Within optB88-vdW, Ba2CaN2 [I4/mmm] (remark: doubtful: it includes the strain energy of another functional's geometry) is found to have a formation energy per atom of -0.49 eV/atom.
SrRhO6Cl [P312] was studied in CAM-B3LYP, where its theoretical min. direct gap equals 6.841 eV.
When C6H10INO2 (P-1) at ambient pressure is measured, the volume is 10.57 Å³/atom (293 K, diffraction). Within r2SCAN+rVV10, C6H10INO2 [P-1] (pressure: 8 GPa) is found to have a V/N of 7.6 Å³ per atom.
Within HSE06, Ru3Ni3Ge2Si2 [Cm] is found to have an electronic DOS in a window of about ±0.2 eV centered on the Fermi energy of 0.349 states/eV per atom.
Within LDA, WMoCr2C2 [Pm] is found to have a formation energy per atom of -0.13 eV/atom.
Within PBEsol, Ti2Mn4Al3 [P-3m1] is found to have a unit cell dimension a of 4.171 Å, a lattice constant c of 7.601 Å, a theoretical density of 5.747 g/cc and an avg. NN distance rNN of 2.411 Å.
Within mBEEF, Pt7Ni [Fm-3m] (uniaxial strain ∥ [111]: -1%) is found to have a theoretical Eg of 0.00 eV.
Within HISS, HfTiNbSn [P4mm] (remark: without LO-TO splitting) is found to have a highest-frequency Γ mode without LO–TO splitting of 266 cm^-1.
Within PBEsol, BeCd3Se2Te2 [Pmm2] (constrained to the BeZn3Se2Te2 lattice) is found to have an avg. NN distance rNN of 2.440 Å and an avg. NN distance at the Cd site (4 neighbors) of 2.567 Å.
Ba8Cu3Au3Zn2 [P1] was studied in PBEsol, where its formation energy per atom equals -0.28 eV/atom.
Cs2NaLi2Br5 [C2/m] was studied in HSE06, where its theoretical Eg equals 5.73 eV.
Within PBEsol, Be2HgZnS4 [Cm] is found to have a hole effective mass (harmonic mean over directions) of 0.482 m0.
MgCuPI [Pmm2] was studied in PBEsol, where its electronic DOS in a window of about ±0.2 eV centered on the Fermi energy equals 0.488 states/eV per atom and its average vF equals 3.296 10⁵ m/s.
Within r2SCAN+rVV10, Ca3Fe2O4Cl2 [I4/mmm] (constrained to the Sr3Fe2O4Cl2 lattice) is found to have an electronic DOS in a window of about ±0.4 eV centered on the Fermi energy of 0.178 states/eV per atom, a spin polarization near the Fermi level of -57.85 % and a maximum local spin moment of 3.451 μB.
Bi2OSe2 [P4/nmm] (pressure: 2 GPa) was studied in r2SCAN+D3(BJ), where its conduction-band effective mass equals 0.18 m0.
Pb5HgS3Te3 [P3m1] was studied in GW (G0W0@r2SCAN), where its theoretical Eg equals 0.87 eV.
In8Al [I4/mmm] was studied in r2SCAN, where its formation energy per atom equals 0.07 eV/atom.
Experiment gives unstrained Ni2B (I4/mcm) a band gap of 0 eV (metallic, no gap). Within r2SCAN, Ni2B [I4/mcm] (under +6.75% shear between [001] and [100]) is found to have a theoretical Eg of 0.00 eV.
Within r2SCAN, Y3ZrRh4 [P4/mmm] (ε_biax = -1% in the (001) plane) is found to have an out-of-plane strain ε⊥ for the (001) orientation of 0.836 %.
NbCr5 [Cmmm] was studied in SevenNet-l3i5 (machine-learned potential), where its V/N equals 12.8 Å³ per atom.
YSc6InN8 [C2/m] (ε_biax = +3% in the (001) plane) was studied in r2SCAN, where its theoretical Eg equals 0.80 eV.
Within PBEsol, RbYO2 [R-3m] (remark: doubtful) is found to have a hole effective mass (harmonic mean over directions) of 1.027 m0.
Within PBEsol, CaTiS3 [Pm-3m] is found to have a Voigt-Reuss-Hill Poisson ratio ν_VRH of 0.340, a longitudinal wave velocity of the polycrystalline aggregate of 6.415 km s⁻¹, a transverse acoustic velocity vT in polycrystalline form of 3.161 km s⁻¹ and an elastic Debye temperature θD of 386.1 K.
SrEu4Mg [P4/mmm] (on the lattice of SrCa4Mg) was studied in HISS, where its electronic DOS in a window of about ±0.2 eV centered on the Fermi energy equals 0.856 states/eV per atom, its spin polarization near the Fermi level equals 19.59 % and its maximum local spin moment equals 7.268 μB.
Within SevenNet-0 (machine-learned potential), Zr3TiSb2As2 [P-6m2] is found to have a formation energy per atom of -0.89 eV/atom.
Measurements on C2H4N4 (P21/c) at ambient pressure find a volume of 8.62 Å³/atom (14 K, diffraction). C2H4N4 [P21/c] (pressure: 1 GPa) was studied in r2SCAN+D3(BJ), where its V/N equals 9.6 Å³ per atom.
Cs4RbCuO2Se [P4/mmm] was studied in HSE06, where its unit cell dimension a equals 5.920 Å, its lattice constant c equals 9.164 Å, its theoretical density equals 4.093 g/cc and its avg. NN distance rNN equals 2.659 Å.
HfNi3Si4 [Pm] (-3% biaxial strain in the (010) plane) was studied in r2SCAN, where its unit cell dimension a equals 4.813 Å, its lattice constant b equals 3.602 Å, its lattice constant c equals 6.297 Å, its theoretical density equals 7.346 g/cc, its avg. NN distance rNN equals 2.318 Å and its distance from nickel to the closest atom in its first coordination shell equals 2.242 Å.
Within TM, gamma-MgH2 [Pbcn] (uniaxial strain ∥ [010]: -0.8%) is found to have a conduction-band effective mass of 0.54 m0.
Within rev-vdW-DF2, H2Ca2O3 [P-3m1] (uniaxial strain ∥ [11-20]: -1.6%) (remark: doubtful) is found to have a hole effective mass (harmonic mean over directions) of 1.451 m0.
Within SCAN, V4Cr [R-3m] (uniaxial strain ∥ [0001]: -2%) is found to have an electronic DOS in a window of about ±0.2 eV centered on the Fermi energy of 1.429 states/eV per atom.
BaLaO6I [P312] was studied in PBEsol, where its theoretical min. direct gap equals 2.139 eV.